{"formula": "AlGaS2Se", "sg": "Cmc2_1", "case": "+1.6% biaxial strain in the (010) plane", "xc": "HSE06+D3", "lattice constant a [Å]": 3.721, "lattice constant b [Å]": 19.01, "lattice constant c [Å]": 6.015, "density [g/cm³]": 3.743, "mean distance to the nearest neighbour [Å]": 2.316, "shortest distance from Ga to its first shell of neighbours [Å]": 2.237}
{"formula": "Ba3Au4In2", "sg": "C2/m", "case": "-2.4% uniaxial strain along [010]", "xc": "r2SCAN", "lattice constant a [Å]": 12.78, "lattice constant b [Å]": 4.697, "lattice constant c [Å]": 9.699, "density [g/cm³]": 8.944, "mean distance to the nearest neighbour [Å]": 3.003, "shortest distance from Ba to its first shell of neighbours [Å]": 3.309}
{"formula": "cyclododecasulfur (sulfur)", "xc": "r²SCAN+D3(BJ)", "remark": "doubtful", "lattice constant a [Å]": 4.628, "lab value": "a = 4.725, b = 9.104, c = 14.532 Å (diffraction, on the paper's own axes)"}
{"formula": "Mg2Co2Ga3", "sg": "C2/m", "xc": "r2SCAN", "lattice constant a [Å]": 9.360, "lattice constant b [Å]": 3.726, "lattice constant c [Å]": 6.635, "density [g/cm³]": 5.888, "mean distance to the nearest neighbour [Å]": 2.446, "β of the conventional cell [°]": 113.7}
{"formula": "VFe2Ni3", "sg": "P4/mmm", "case": "+0.8% biaxial strain in the (001) plane", "xc": "PBEsol", "lattice constant a [Å]": 2.493, "lattice constant c [Å]": 10.67, "density [g/cm³]": 8.484, "mean distance to the nearest neighbour [Å]": 2.486, "shortest distance from Ni to its first shell of neighbours [Å]": 2.482, "longest distance from Ni to its first shell of neighbours [Å]": 2.541}
{"formula": "CaCoRuGe2", "sg": "I-4m2", "case": "+0.8% uniaxial strain along [001]", "xc": "r2SCAN", "lattice constant a [Å]": 4.085, "lattice constant c [Å]": 10.29, "density [g/cm³]": 6.678, "mean distance to the nearest neighbour [Å]": 2.540, "shortest distance from Ca to its first shell of neighbours [Å]": 3.192, "longest distance from Ca to its first shell of neighbours [Å]": 3.285}
{"formula": "Sc4Pt2PdNi", "sg": "R-3m", "case": "at 4 GPa", "xc": "r2SCAN", "lattice constant a [Å]": 4.567, "lattice constant c [Å]": 22.37, "density [g/cm³]": 9.062, "mean distance to the nearest neighbour [Å]": 2.754, "shortest distance from Sc to its first shell of neighbours [Å]": 2.744, "longest distance from Sc to its first shell of neighbours [Å]": 3.226}
{"formula": "LiNbO3-type magnesium titanate", "case": "+2.25% uniaxial strain along [1-100]", "xc": "HSE06", "lattice constant a [Å]": 5.135, "lattice constant c [Å]": 13.64, "density [g/cm³]": 3.903, "mean distance to the nearest neighbour [Å]": 1.881, "shortest distance from Mg to its first shell of neighbours [Å]": 2.039, "longest distance from Mg to its first shell of neighbours [Å]": 2.169, "lab value": "MgTiO3 (LiNbO3-type, R3c): a = 5.077, c = 13.716 Å (quenched from 21 GPa and 1600 °C, measured at ambient pressure, powder X-ray diffraction); unstrained MgTiO3 (R-3): density 3.85 g/cm³"}